Computed values

| compound | space group | system | theory | remark | result | lab value |
|---|---|---|---|---|---|---|
| ZnBr2 | I41/acd | - | PET-MAD (a learned potential that was trained on r²SCAN), at its own relaxed structure and not DFT's | - | formation enthalpy -1.05 eV per atom | formation enthalpy = -328.7 kJ/mol (298 K) |
| livingstonite HgSb4S8 | - | r2SCAN+rVV10 optimized structure | B3LYP | it relaxed far from the starting structure | calculated minimum direct band gap 2.30 eV | - |
| ferberite (FeWO4) | P2/c | - | DFT (PBEsol) | - | unit-cell parameter a 4.643 angstrom; b-axis length 5.644 angstrom; cell length c 4.914 angstrom; beta 89.32 ° | a = 4.742, b = 5.722, c = 4.971 Å (synchrotron powder XRD, on the paper's own axes) |
| B33 ZrPt | - | - | r²SCAN+D3 | - | unit-cell parameter a 3.416 angstrom; b-axis length 10.350 angstrom; cell length c 4.270 angstrom | - |
| Zr5Ge3 | P63/mcm | on the r2SCAN structure | RPA | from hcp Zr | formation enthalpy -0.86 eV per atom | - |
| orthorhombic Re2P | Pnma | - | vdW-DF3-opt2 | - | mean atomic volume 13.7 Å3/atom | volume = 13.62 Å³/atom (diffraction) |
| tetragonal EuWO4 | I4_1/a | - | HSEsol | - | calculated minimum direct band gap 1.93 eV | - |
| cubic LuPd3 | Pm-3m | - | rev-vdW-DF2 | - | mean atomic volume 16.7 Å3/atom | volume = 16.35 Å³/atom (diffraction) |